DFT results

[r2SCAN+D4] GaPCl8 (space group P-4m2): V/N = 26.6 Å3/atom
[r2SCAN] Yb₂PdAg₂Zn₄ (space group P1): mass per unit volume = 9.64 g cm⁻³, signed distance to the hull of all other phases (positive above) = 20 meV/atom, cohesive energy per atom = 2.59 eV/atom, total density of states (TDOS) at EF = 0.71 per eV per atom
[r2SCAN] Pd₂ZrTl (space group Fm3̄m): V/N = 18.2 Å3/atom
[self-consistent phonons (a learned potential corrected by r2SCAN, on DFT's structure as the potential relaxed it when warm)] CuScS₂ (space group P3m1), temperature: 300: static frequency of the softest supercell mode at 300 K from SCPH with an r2SCAN-corrected MLIP = 47 cm-1, SCPH static frequency of the lowest cell-doubling phonon at 300 K with an r2SCAN-corrected MLIP = 47 cm-1, lowest static optical phonon frequency at Γ (SCPH, r²SCAN-corrected potential, 300 K) = 90 cm-1, lowest optical phonon frequency at q = 0 in the static limit, if the mode is polar, at 300 K from SCPH with a machine-learned potential corrected to r2SCAN = 90 cm-1, anharmonicity score σ^A at 300 K from SCPH using an r2SCAN-corrected MLIP = 0.30, SCPH atomic volume at 300 K using an r2SCAN-corrected potential = 18.36 Å3/atom [expt.: volume = 18.40 Å³/atom (diffraction)]